When NbTaLi8K2O10 (P1, No. 1) is calculated with PBEsol, the cell length a is 5.773 Å, the b-axis length is 5.890 Å, the unit-cell edge length c is 8.160 Å, the density ρ is 3.966 g/cm3 and the mean distance to the closest neighbouring atom is 1.986 Å. We ran PBEsol on gamma-phosphorus(V) nitride (under 6 GPa) and found that its cell length a is 2.604 Å, its b-axis length is 12.69 Å, its unit-cell edge length c is 4.299 Å, its density ρ is 3.811 g/cm3, its mean distance to the closest neighbouring atom is 1.660 Å and its shortest P–neighbor distance in the first coordination shell is 1.581 Å. Measurements on P3N5 (Imm2) find a = 2.613 Å (powder XRD, on the paper's own axes). Measurements on P3N5 (γ, Imm2) at ambient pressure find a density of 3.65 g/cm³. We ran PBEsol on spinel tricobalt tetraoxide and found that its cell length a is 7.975 Å, its density ρ is 6.307 g/cm3 and its mean distance to the closest neighbouring atom is 1.898 Å. Experiment gives it a = 8.066 Å (spinel) and a density of 6.07 g/cm³ (288 to 298 K). When h-BN (P63/mmc) (-1.2% biaxial strain in the (0001) plane) is calculated with rev-vdW-DF2, the cell length a is 2.480 Å, the unit-cell edge length c is 6.535 Å, the density ρ is 2.368 g/cm3, the mean distance to the closest neighbouring atom is 1.432 Å, the shortest N–neighbor distance in the first coordination shell is 1.432 Å and the longest N–X distance (X = first-shell neighbor) is 1.432 Å. In the lab, unstrained BN (hexagonal, P63/mmc) shows a = 2.509, c = 6.674 Å and a density of 2.2 g/cm³.